Computed values

orthorhombic MnO2 in Pmmn was studied in r2SCAN+rVV10, where its volume equals 10 Å³ per atom. Experimentally, MnO2 (P42/mnm) has a volume of 9.24 Å³/atom (diffraction).
cubic ReO2 in Pa-3 was studied in DFT-PBE, where its volume equals 10 Å³ per atom. In the lab, ReO2 (Pbcn) shows a volume of 10.41 Å³/atom (diffraction).
rhombohedral Fe4Pt in R-3m was studied in DFT-PBE, where its volume equals 13 Å³ per atom.
cubic K3YCl6 in Fm-3m was studied in r2SCAN+rVV10, where its net moment equals 0.0 μB per atom.
tetragonal CsGeIBr2 in P4bm was studied in r2SCAN+rVV10, where its computed band gap equals 0.5 eV.
BaSrPI in R3m was studied in evGW0, where its computed band gap equals 2.8 eV.
orthorhombic RbNd2CuS4 in Cmcm was studied in DFT-PBE, where its volume equals 26 Å³ per atom. Experimentally, it has a volume of 24.82 Å³/atom (diffraction).
Within DFT-r2SCAN, Sr4Ti3O10 in I4/mmm is found to have a volume of 13 Å³ per atom.
MgGa2O4 in P4122 (no spin) was studied in r2SCAN+U, where its density equals 5.35 g/cm³. In the lab, MgGa2O4 (spinel, Fd-3m) shows a density of 5.298 g/cm³ (X-ray density).
CuIrTeSe3 in P21 was studied in DFT-HSE06, where its computed least direct gap equals 0.50 eV.
tetragonal WOBr3 in P42/mnm was studied in DFT-HSE06, where its computed band gap equals 1.0 eV.
Within r2SCAN+U, trigonal MgVICl3 in P3m1 is found to have a largest atomic moment of 2.52 μB, a magnetisation of 0.00 T and a lead of parallel spins over the best other order of -26 meV per magnetic atom.
monoclinic LaGdFeGe2 in C2/m was studied in DFT-PBE, where its density equals 7.43 g/cm³, its cohesive energy equals 4.68 eV/atom and its states at Fermi level equals 0.81 per eV per atom.
Within r2SCAN+rVV10, harmonic, hexagonal RbPaSe3 in P63/mmc (element: Rb) is found to have a lowest optical phonon at Γ (negative if imaginary) by r2SCAN of -1 cm⁻¹, a highest phonon at Γ without the LO shift by r2SCAN of 241 cm⁻¹, a lowest phonon among the waves that double the cell (negative if imaginary) by r2SCAN of -14 cm⁻¹, a most imaginary phonon (negative, or 0 if there is none) by r2SCAN of -14 cm⁻¹ and a top of the phonon spectrum by r2SCAN of 241 cm⁻¹.
Within DFT-r2SCAN, rhombohedral K4ZnAs2 in R-3m is found to have a net moment of 0.0 μB per atom.
hexagonal Cs4CdSe3 in P-6 was studied in DFT-r2SCAN, where its density equals 4.37 g/cm³, its energy above competing phases equals 80 meV/atom and its cohesive energy equals 2.60 eV/atom.
tetragonal NbTcO4 in P-421m was studied in DFT-r2SCAN, where its largest atomic moment equals 0.98 μB, its magnetisation equals 0.00 T and its lead of parallel spins over the best other order equals -226 meV per magnetic atom.
rhombohedral Mn2TiRuO6 in R3 was studied in DFT-r2SCAN, where its density equals 5.57 g/cm³, its energy above competing phases equals 72 meV/atom, its cohesive energy equals 5.59 eV/atom and its states at Fermi level equals 0.20 per eV per atom.
Within the Bethe-Salpeter equation (on r2SCAN's bands), SrCd(CO3)2 in R-3 (gap: HSE06) is found to have a binding energy of the lowest singlet exciton by the Bethe-Salpeter equation of 1.850 eV, a height of the first bright exciton above the lowest singlet of 1245 meV, a separation of the lowest singlet from the first that isn't dark of 0.000 meV, a total oscillator strength of the first bright exciton of 1.98 per nm³, a best-polarised oscillator strength of the first bright exciton of 3.0 per nm³ and a height of the lowest singlet exciton above the lowest triplet of 262.1 meV.
Within r2SCAN+U, α-V2O5 (element: Li) is found to have a mean binding energy of Li in the voids of 3.28 eV per atom, a mean voltage on filling with Li of 3.28 V, a swelling on filling with Li of 6.0 %, a Li atoms taken up per formula unit of 1 and an energy above rivals once filled with Li of 50 meV per atom.
Within DFT-r2SCAN, Ba2LuPuO6 in C2/m is found to have a volume of 16 Å³ per atom.
LuMn6Ge6 in P6/mmm was studied in DFT-PBE, where its volume equals 14 Å³ per atom. Experimentally, it has a volume of 14.62 Å³/atom (diffraction).
PaOs2B2 in Fddd was studied in DFT-PBEsol, where its net moment equals 0.0 μB per atom.
Within r2SCAN+rVV10, rhombohedral PoTeSe in R3m is found to have a volume of 33 Å³ per atom.
monoclinic Ac4Te5S in P21/m was studied in r2SCAN+rVV10, where its energy of formation equals -2.0 eV per atom.
Cs3NiO2(O2)2 in P-1 was studied in r2SCAN+U, where its density equals 3.96 g/cm³.
KNiCrF6 in F-43m was studied in r2SCAN+U, where its lead of parallel spins over the best other order equals 13 meV per magnetic atom.
rhombohedral NaHF2 in R-3m was studied in DFT-HSE06, where its computed least direct gap equals 9.31 eV.
hexagonal Ti2PbCBi2 in P63/mmc was studied in DFT-r2SCAN, where its volume equals 21 Å³ per atom.
Within DFT-HSE06, orthorhombic Na2PtO2 in Immm is found to have an energy of formation of -1.1 eV per atom.
Within DFT-r2SCAN, cubic MgRuRhBi in F-43m is found to have an energy of formation of -0.1 eV per atom.
orthorhombic SnO in Pca21 was studied in DFT-PBE, where its net moment equals 0.0 μB per atom.